{"formula": "WRu3CoSi5", "sg": "P4mm", "xc": "DFT-PBEsol", "lowest zone-center optical phonon frequency (negative if imaginary) [cm⁻¹]": 66.12}
{"formula": "Mg2Au2Ga", "sg": "Immm", "xc": "r2SCAN+D4", "electronic DOS in a window of about ±0.2 eV centered on the Fermi energy [states/eV per atom]": 0.259}
{"formula": "C16H10ZnN4O2", "sg": "P-1", "xc": "r2SCAN+D3(BJ)", "orientationally averaged effective hole mass (harmonic average) [mₑ]": 2.291}
{"formula": "IrPtGe2Si2", "sg": "R-3m", "case": "+2.4% biaxial strain in the (0001) plane, other dimensions held", "xc": "MACE-MPA-0 (machine-learned potential)", "E(ε) − E(0) [meV per atom]": 18.51, "average in-plane stress (σxx + σyy)/2 (tensile > 0) [GPa]": 6.851}
{"formula": "TiCoCu4", "sg": "F-43m", "xc": "MACE-MPA-0 (machine-learned potential)", "Voigt–Reuss–Hill shear modulus [GPa]": 50.54, "Hill-averaged Young's modulus [GPa]": 136.2, "elastic constant C11 [GPa]": 234.3, "elastic constant C12 [GPa]": 106.0, "elastic constant C44 [GPa]": 43.07, "isotropic Poisson ratio (VRH)": 0.347}
{"formula": "LaCuO3", "sg": "R-3c", "case": "-0.5% biaxial strain parallel to (0001)", "xc": "DFT-PBEsol", "remark": "doubtful", "average in-plane stress (σxx + σyy)/2 (tensile > 0) [GPa]": -1.297}
{"formula": "HfTi2S6", "sg": "C2/m", "xc": "DFT-r2SCAN", "formation energy [eV per atom]": -1.36}
{"formula": "Fe5Co2Ni", "sg": "F222", "xc": "MN15-L", "electronic DOS in a window of about ±0.2 eV centered on the Fermi energy [states/eV per atom]": 0.714, "spin polarisation in the vicinity of the Fermi level [%]": -67.25, "largest on-site spin moment [μ_B]": 2.941}
{"formula": "Nb2Co2In", "sg": "P4/mbm", "xc": "SevenNet-0 (machine-learned potential)", "bulk modulus B0 [GPa]": 165}
{"formula": "FeCo2Si", "sg": "P4/mmm", "case": "in the unit cell of FeCo2Ga", "xc": "DFT-PBEsol", "average nearest-neighbour interatomic distance [Å]": 2.443, "average distance from the Si site to its 8 nearest neighbors [Å]": 2.443}
{"formula": "Sr3GeO5", "sg": "P-43m", "xc": "DFT-PBEsol", "Voigt–Reuss–Hill shear modulus [GPa]": 33.57, "Hill-averaged Young's modulus [GPa]": 89.51, "elastic constant C11 [GPa]": 116.5, "elastic constant C12 [GPa]": 76.01, "elastic constant C44 [GPa]": 47.09}
{"formula": "Zn2Cd2S2SeTe", "sg": "Ama2", "xc": "DFT-HSE06", "calculated bandgap energy [eV]": 1.13}
{"formula": "InBi4Se7", "sg": "P-3m1", "case": "+1% biaxial strain parallel to (0001)", "xc": "HSE06+D3(BJ)", "calculated bandgap energy [eV]": 0.00}
{"formula": "Hf2SiGeO8", "sg": "I-4m2", "xc": "SevenNet-l3i5+D3(BJ) (machine-learned potential)", "average volume per atom [Å3/atom]": 11.3}
{"formula": "MnFe2Ni8", "sg": "C2/m", "case": "+1.2% strain applied along the [100] axis", "xc": "DFT-r2SCAN", "net magnetic moment μ [μB per atom]": 1.33}
{"formula": "CdGe2", "sg": "R-3m", "xc": "DFT-PBEsol", "lowest zone-center optical phonon frequency (negative if imaginary) [cm⁻¹]": 60.80}
{"formula": "HfAu2", "sg": "I4/mmm", "xc": "LAK", "formation energy [eV per atom]": -0.48}
{"formula": "Gd2MnIr4As3", "sg": "P-4m2", "xc": "DFT-r2SCAN", "average volume per atom [Å3/atom]": 17.7}
{"formula": "SrGeH6", "sg": "Fm-3m", "xc": "DFT-r2SCAN", "average volume per atom [Å3/atom]": 16.3}
{"formula": "TiTaO4", "sg": "Cmc2_1", "xc": "MACE-MPA-0 (machine-learned potential)", "average volume per atom [Å3/atom]": 12.7}
{"formula": "C8H8OSe2", "sg": "P-1", "case": "external pressure of 2 GPa", "xc": "r2SCAN+rVV10", "orientationally averaged effective hole mass (harmonic average) [mₑ]": 2.052}
{"formula": "V7Rh", "sg": "I4/mmm", "case": "-3% (001) biaxial strain, out-of-plane dimension fixed", "xc": "DFT-r2SCAN", "average nearest-neighbour interatomic distance [Å]": 2.499, "shortest center-to-vertex distance in the V coordination polyhedron [Å]": 2.485, "longest V bond length in the first coordination shell [Å]": 3.036}
{"formula": "SrP", "sg": "C2/m", "xc": "DFT-r2SCAN", "smallest separation between any strontium atom and another atom [Å]": 2.945}
{"formula": "ordered Sn0.4Si0.2Ge0.4", "sg": "R3m", "xc": "DFT-HSE06", "remark": "doubtful: it includes the strain energy of another functional's geometry", "formation energy [eV per atom]": 0.12}
{"formula": "RuNi2Cu3", "sg": "Pm", "case": "+2% (010) biaxial strain, out-of-plane dimension fixed", "xc": "DFT-r2SCAN", "calculated bandgap energy [eV]": 0.00}
{"formula": "Ba2AlGeP", "sg": "P2_1/m", "xc": "SG4", "Voigt–Reuss–Hill shear modulus [GPa]": 11.32, "Hill-averaged Young's modulus [GPa]": 29.23, "isotropic Poisson ratio (VRH)": 0.292, "longitudinal wave speed cL in a polycrystal [km s⁻¹]": 2.994, "vt (polycrystal) [km s⁻¹]": 1.624, "Debye temperature from elastic constants [K]": 171.1}
{"formula": "N", "sg": "P6_3/mmc", "case": "-2% biaxial strain parallel to (0001)", "xc": "HSE06+D3", "calculated Eg^dir [eV]": 9.267, "experiment": "N2 (Pa-3): optical gap 8.5 eV (film, 6 K, VUV absorption)"}
{"formula": "KSrSb", "sg": "P6_3/mmc", "xc": "DFT-r2SCAN", "lowest zone-center optical phonon frequency (negative if imaginary) [cm⁻¹]": 71.62}
{"formula": "InAl11O17", "sg": "P6_3/mmc", "case": "+2% (10-10) biaxial strain, out-of-plane dimension fixed", "xc": "DFT-r2SCAN", "average nearest-neighbour interatomic distance [Å]": 1.848, "shortest center-to-vertex distance in the Al coordination polyhedron [Å]": 1.748, "longest Al bond length in the first coordination shell [Å]": 2.082}
{"formula": "BaZnGeS4", "sg": "P2_1/m", "xc": "DFT-HSE06", "calculated bandgap energy [eV]": 3.07}
{"formula": "Nb3Cr5", "sg": "Im-3m", "xc": "DFT-r2SCAN", "electronic DOS in a window of about ±0.2 eV centered on the Fermi energy [states/eV per atom]": 0.642}
{"formula": "BaSr2ZnSb2O", "sg": "I4mm", "xc": "SCAN", "electronic DOS in a window of about ±0.2 eV centered on the Fermi energy [states/eV per atom]": 0.339}